First-principles data

Within DFT (r2SCAN), Zr3N4 [I4132] is found to have a modulus of elasticity in shear of 102 GPa and a Young's modulus E of 259 GPa. When Zr3N4 (Pnma) is measured, the Young's modulus is 171.5 GPa (film, mean of five paired hardness and modulus readings).
Within r2SCAN+rVV10, the (11-2) facet of P₄O₆ [P2₁/m] is found to have a surface energy γ of 0.10 J/m².
Within DFT (r2SCAN), Al₂Ge₃O₉ [P321] is found to have a formation enthalpy of -2.33 eV per atom.
LuZr₁₂C₈O₈ [R-3m] was studied in DFT (r2SCAN), where its modulus of elasticity in shear equals 100 GPa and its Young's modulus E equals 242 GPa.
Zr₂O₃Te [P4/nmm] (ion: O, by: vacancy, directions: 1) was studied in r2SCAN+rVV10 (on a learned potential's structures, which DFT didn't relax again where its forces were small, with any size correction from that potential's own relaxations) (remark: here with no correction for the supercell's size), where its migration energy for vacancy-mediated O diffusion along the most favorable pathway equals 0.33 eV.
Within hybrid DFT (HSE06), AgMn₁₄S₁₄I [I-4] is found to have a ρ of 3.51 g/cm³.
Li2O [Fm-3m] was studied in PBEsol-1/2, where its DFT-1/2 band gap Eg (PBEsol functional) equals 7.99 eV. As measured, Li2O (Fm-3m) has a band gap of 8.0 eV (single crystal).
Within HSEsol, ZnBeSe₂ [Pmc2₁] is found to have a calculated energy band gap of 3.29 eV.
Within the study of a defect (r2SCAN, against HSE06's band edges), interstitial Cl in CaWO4 [I41/a] is found to have a ΔEf of the defect at midgap under optimal growth conditions for its formation of 4.14 eV and an interstitial incorporation energy of chlorine from its elemental phase, with the Fermi level at the centre of the band gap of 2.94 eV.
K₁₃Sc₂₄S₄₀ [R-3m] was studied in r2SCAN+rVV10, where its volume per atom equals 22.3 Å3/atom.
The (130) facet of Nd₃CuO [Cmcm] was studied in RPBE, where its DFT-RPBE adsorption energy E_ads of H equals -0.87 eV, its CO adsorption energy using the revised PBE functional of Hammer, Hansen and Nørskov equals -1.65 eV and its RPBE adsorption energy of H relative to that of CO equals 0.78 eV.
The (021) facet of Ti₂Fe₄AlSiH [Pmmm] (treated as non-magnetic) was studied in DFT (PBEsol), where its surface energy γ equals 2.82 J/m².
The (121) facet of TlPd₂O₄ [I4₁/a] was studied in learned potential, on a structure that it relaxed and DFT didn't, where its MLIP adsorption energy of O (MLIP-relaxed structure, no DFT relaxation) equals 2.44 eV, its MLIP adsorption energy of Cl (MLIP-relaxed structure, no DFT relaxation) equals -0.69 eV and its MLIP-predicted adsorption energy difference (O minus Cl) at the MLIP-optimized geometry without DFT reoptimization equals 3.13 eV.
Within DFT (r2SCAN), CaTi7N8 [Fm-3m] is found to have a modulus of elasticity in shear of 186 GPa and a Young's modulus E of 454 GPa.
Within DFT (r2SCAN), Li₂Cu₂Mg₂PH₄Cl₉ [P1] is found to have a modulus of elasticity in shear of 6 GPa and a Young's modulus E of 15 GPa.
Within DFT (r2SCAN), Gd₃ErTi₄O₁₄ [R-3m] (remark: 4f moments left out; the magnetic order is undecided) is found to have a max. atomic moment of 6.82 Bohr magnetons, a magnetization of 0.31 T and an energy of the lowest non-ferromagnetic order relative to the ferromagnetic state of -2 meV per magnetic atom.
Within DFT (r2SCAN), Ir5PtBeZnAl4 [Imm2] is found to have a volume per atom of 13.1 Å3/atom.
Pd₈Zn₃Al₄Ge [Pm-3m] was studied in DFT (r2SCAN), where its formation enthalpy equals -0.69 eV per atom.
Within DFT (r2SCAN), Zn₃V₂O₈ [P2₁/c] is found to have a bulk modulus of 67 GPa. As measured, Zn3V2O8 (orthorhombic ambient phase, Cmce) has a bulk modulus of 120 GPa (300 K, high-pressure synchrotron powder XRD).
Within r2SCAN+rVV10, BaO [P-6m2] is found to have a bulk modulus of 77 GPa. Experimentally, BaO (halite, Fm-3m) has a bulk modulus of 66.2 GPa (isothermal).
Ba4In2Te2S5 [P4/mbm] was studied in r2SCAN+rVV10, where its bulk modulus equals 39 GPa.
Within DFT (r2SCAN), spinel HgIn₂S₄ is found to have a formation enthalpy of -0.64 eV per atom.
Within hybrid DFT (HSE06), RbNaNiAs2 [Cmcm] is found to have a calculated Eg (direct) of 1.59 eV, a calculated band gap with SOC of 1.51 eV, a ρ of 4.30 g/cm³ and an energy above the lowest-energy combination of other phases of -20 meV per atom.
Within r2SCAN+rVV10, CaLa₂O₂F₄ [I4/mmm] is found to have a volume per atom of 15.2 Å3/atom.
Within r2SCAN+rVV10, Ca₃Mg₂RuO₃ [P4/mmm] is found to have a bulk modulus of 107 GPa.
Within r2SCAN+rVV10, Nb₃WS₈ [Pm] is found to have a ρ of 5.10 g/cm³, an energy above the lowest-energy combination of other phases of 34 meV per atom, an E_coh per atom of 5.56 eV per atom and a density of states at the Fermi energy of 0.28 per eV per atom.
Within r2SCAN+rVV10, Tl₂MgS₂ [C2/c] (treated as non-magnetic) is found to have a ρ of 6.24 g/cm³ and an E_coh per atom of 3.36 eV per atom.
MgHf₄Nb₆Pb₄C₈ [P2/m] was studied in DFT (r2SCAN), where its bulk modulus equals 129 GPa.
CuAl₂SbTe₂ [I-4m2] was studied in r2SCAN+rVV10, where its bulk modulus equals 58 GPa.
Within r2SCAN+rVV10, the (001) facet of Mg₈MoCd₇AlSn₁₅As₃₂ [P-4] is found to have a surface energy γ of 0.82 J/m².
Within DFT (LDA), YIrAl₂ [Cmcm] (compare: mixture) is found to have a calculated Kohn–Sham gap in the local-density approximation (LDA) of 0.00 eV.
Zn15SiSe6S10 [R3m] was studied in r2SCAN+rVV10, where its bulk modulus equals 70 GPa.